DFT (r2SCAN) gives Ti<sub>2</sub>CdPb (Pmmm) a D(E) averaged from about 0.4 eV below to about 0.4 eV above E<sub>F</sub> of 0.787 states/eV per atom.
DFT-PBEsol predicts that phosphorus on the nitrogen site (next to 2 Nb and 3 Ta) in ordered Ta<sub>0.5</sub>Nb<sub>0.5</sub>N (P-6) (1/18 substitution) has a substitutional energy of 4.0 eV.
DFT (LDA) gives a 2D sheet of WSeTe (Pnma) (1-layer slab) an electron affinity χ of 3.7 eV.
MACE-MPA-0 (machine-learned potential) predicts that ZrSnGeSiO8 (P-1) (remark: doubtful: the cell and its end members may not have kept one structure) has an alloy formation enthalpy from the P-1 parent compounds SnGe<sub>2</sub>SiO<sub>8</sub> and Zr<sub>2</sub>SnSiO<sub>8</sub> of 8.736 meV atom⁻¹.
DFT-PBE predicts that the (11-20) surface plane of PbSnSTe (R3m) (8.6 Å slab) has an ionization potential of 4.5 eV.
DFT-PBEsol predicts that the (10-10) surface plane of AuCuSn<sub>2</sub> (P-3m1) (11.0 Å slab) has a mean distance to the closest neighbouring atom of 2.646 Å, a separation of the film's two opposite outermost atomic planes of 9.387 Å and a minimum interatomic distance of 2.621 Å.
DFT-PBE predicts that Cd<sub>8</sub>S<sub>4</sub>Te<sub>3</sub>Se (P3m1) has a cell length a of 8.799 Å and a unit-cell edge length c of 7.202 Å.
DFT-PBEsol predicts that the (110) surface plane of ScCoTe (F-43m) (8.4 Å slab) has a surface energy σ of 1.4 J/m^2.
DFT-PBEsol predicts that the (010) surface plane of ordered Zr<sub>0.5</sub>Hf<sub>0.5</sub>Si (P2<sub>1</sub>/m) (5.6 Å slab) has a surface energy σ of 2.1 J/m^2.
DFT-PBE gives zirconium on the titanium site in O3-NaTiO<sub>2</sub> (1/7 substitution) a substitutional energy of -0.4 eV.
DFT (r2SCAN) gives the (100) surface of AlNO4 (P21) (11.6 Å film) a computed bandgap of 2.4 eV.
DFT-PBEsol gives ordered AlAs<sub>0.75</sub>P<sub>0.25</sub> (P-43m) a cell length a of 5.627 Å.
HSEsol predicts that a slab cut parallel to the (101) plane of RbInTe<sub>2</sub> (around 8 angstroms thick, outermost rubidium swapped out for cesium) has an ionization potential of 5.0 eV.
DFT-PBE predicts that the (110) surface plane of ordered Zr<sub>0.5</sub>Ti<sub>0.5</sub>Si<sub>2</sub> (F222) (8.5 Å slab) (remark: doubtful: it includes the strain energy of another functional's geometry) has a surface energy σ of 2.1 J/m^2.
Experimentally, GaP (P63mc) has a band gap of 2.19 eV (nanostructure, film, 10 K, photoluminescence excitation). HSE06@PBE gives the (10-10) surface plane of hexagonal GaP (6.7 Å slab) a computed minimum direct band gap of 2.422 eV.
PBE+SOC gives the (010) surface plane of InI (Cmcm) (18.7 Å slab) an ionization potential of 4.8 eV.